DFT results

YInSe₃ (No. 11), (010) face, 14.5 Å thin film by HLE16 (remark: doubtful: the cells may differ in a second way, such as a distortion that only some of them made, so their differences needn't come from the stated change) -> calculated min. direct gap 1.938 eV
α-Mg₂C₃, (100) face, 7.9 Å thin film by HSE12s -> calculated min. direct gap 1.661 eV
Pb3S2Te (C2/c), (010) surface, 13.0 Å film by GGA-PBEsol -> calculated min. direct gap 0.774 eV
alpha-SnSe (Pnma), sheet, 3 layers by r2SCAN+rVV10 -> calculated min. direct gap 1.407 eV; vs experimental value: bulk SnSe (orthorhombic layered, Pnma): smallest direct gap 1.06 eV (single crystal, 300 K, spectroscopic ellipsometry)
TeAsCl (No. 186), 2D sheet, thickness 1 layer by HSE06+D3(BJ) -> calculated min. direct gap 2.732 eV, harmonic average of the effective mass of holes over crystal directions 0.816 mₑ
BiInO3 (Pna21) by HSE -> calculated min. direct gap 4.365 eV
Pb₃SSeTe (No. 12), (100) face, 13.0 Å thin film by optB86b-vdW -> calculated min. direct gap 0.783 eV
Al4NP3 (R3m), (11-20) surface, 9.2 Å film by HSE -> calculated min. direct gap 2.133 eV